Calculated properties

r²SCAN run on Sc2ZnS (R-3m) finished: E_form = -1.18 eV/atom
r2SCAN+rVV10 run on Zn2TeSe (R3m) finished: E_form = -0.65 eV/atom
r2SCAN+rVV10 run on RbAg₂Te₂ (rubidium silver telluride) (P2₁/m, No. 11) finished: E_form = -0.48 eV/atom
r²SCAN run on Cu2ZnSnSeS3 (Cm) finished: E_form = -0.55 eV/atom
r²SCAN run on La3BiSe2 (P-3m1) finished: E_form = -1.92 eV/atom
r2SCANh run on calcite-type indium borate finished: E_form = -2.31 eV/atom
r²SCAN run on NO₃Zr₈ (P2/m, No. 10) finished: E_form = -1.82 eV/atom
r²SCAN run on SrGaP (strontium gallium phosphide) (Pnma, No. 62) finished: E_form = -0.95 eV/atom
r²SCAN run on Li₂Si₂O₅ (lithium disilicate) (Ccc2, No. 37) finished: E_form = -2.83 eV/atom [experimental value: formation enthalpy = -2560 kJ/mol (powder, 298.15 K, hydrofluoric acid solution calorimetry)]
r2SCAN+rVV10 run on La₃SSb₂ (Fddd, No. 70) finished: E_form = -1.80 eV/atom
r²SCAN run on ordered ZnTe₀.₅S₀.₅ (I4̄2d, No. 122) finished: E_form = -0.74 eV/atom
r²SCAN run on NbMoB2 (Amm2) finished: E_form = -0.69 eV/atom